First-principles data

We ran r²SCAN+rVV10 on CuInGe2O6 [R3, rhombohedral] and found that its volume per atom is 10.0 Å³ per atom.
When SrCa2As2P [Amm2, orthorhombic] is calculated with DFT (r2SCAN), the volume per atom is 27.1 Å³ per atom.
When YZrNb2Ge2 [P4mm, tetragonal] is calculated with SCAN, the volume per atom is 19.9 Å³ per atom.
When TiPdAl [P-62m] is calculated with DFT (r2SCAN), the volume per atom is 15.6 Å³ per atom.
When PbIn4P4Se [R3m, rhombohedral] is calculated with DFT (PBEsol), the volume per atom is 27.5 Å³ per atom.
We ran DFT (r2SCAN) on Cr5Te [Cmmm, orthorhombic] (at 8 GPa) and found that its volume per atom is 12.3 Å³ per atom.
We ran SevenNet-0 (machine-learned potential) on KGeO2H [Cmcm] and found that its volume per atom is 24.6 Å³ per atom.
When TiIr [Cmmm, orthorhombic] is calculated with vdW-DF-C09, the volume per atom is 14.6 Å³ per atom. Experiment gives TiIr (P4/mmm) a volume of 15.21 Å³/atom (diffraction).
When Be2Si2Bi3Sb [C2] is calculated with hybrid DFT (HSE06), the volume per atom is 26.2 Å³ per atom.
When Pt6SnPb5 [R32] (-0.75% biaxial strain in the (0001) plane) is calculated with DFT (PBEsol), the volume per atom is 21.4 Å³ per atom.
When MgZrIrIn [F-43m, cubic] ((001) plane strained biaxially by +1.5%) is calculated with LAK, the volume per atom is 18.7 Å³ per atom.
When NaCuHgSnSSe3 [P1, triclinic] is calculated with HISS+SOC, the volume per atom is 26.2 Å³ per atom.